{"compound": "Al2GaInS6", "space_group": "Pm", "method": "MACE-MPA-0 (machine-learned potential)", "remark": "without LO-TO splitting", "highest optical phonon frequency at Γ [cm-1]": 501}
{"compound": "ordered In0.5Ga0.5Se", "space_group": "P4/mmm", "method": "DFT (PBEsol)", "remark": "without LO-TO splitting", "highest optical phonon frequency at Γ [cm-1]": 158}
{"compound": "ordered W0.5Mo0.5", "space_group": "Cmmm", "system": "(100) biaxial strain, ε = +1.6%", "method": "DFT (PBEsol)", "remark": "without LO-TO splitting", "highest optical phonon frequency at Γ [cm-1]": 233}
{"compound": "thallium indium sulfide-II", "space_group": "R-3m", "system": "[0001]–[11-20] shear strain: +4.5%", "method": "MACE-MPA-0 (machine-learned potential)", "remark": "without LO-TO splitting", "highest optical phonon frequency at Γ [cm-1]": 254}
{"compound": "rock-salt scandium(III) nitride", "system": "biaxially strained by +3% in the (111) plane, cell otherwise fixed", "method": "DFT (PBE)", "remark": "without LO-TO splitting", "highest optical phonon frequency at Γ [cm-1]": 223, "measured": "ScN (Fm-3m): highest zone-centre phonon 340.7 cm⁻¹ (film, spectroscopic ellipsometry)"}
{"compound": "dipalladium silicide", "space_group": "I4/mmm", "method": "MACE-MPA-0 (machine-learned potential)", "remark": "doubtful; without LO-TO splitting", "highest optical phonon frequency at Γ [cm-1]": 293}
{"compound": "ZnHgSTe", "space_group": "R3m", "method": "MACE-MPA-0 (machine-learned potential)", "remark": "without LO-TO splitting", "highest optical phonon frequency at Γ [cm-1]": 244}
{"compound": "ordered Si0.5Sn0.5", "space_group": "R-3m", "system": "biaxially strained by +2% in the (11-20) plane, cell otherwise fixed", "method": "DFT (PBEsol)", "remark": "without LO-TO splitting", "highest optical phonon frequency at Γ [cm-1]": 417}